Computed values

Q: What does r2SCAN give for a (001) film of Mg2Ag (about 10 Å thick, with Li for the outermost Mg)?
A: The electron work function is 2.66 eV.

Task: estimate the PBE result for the (100) surface of rutile MoO2 (P42/mnm) (11.5 Å film) (remark: doubtful).
Answer: electron work function 4.28 eV
As measured, MoO2 (monoclinic distorted rutile, P21/c) has a work function of 5.15 eV (VLEED).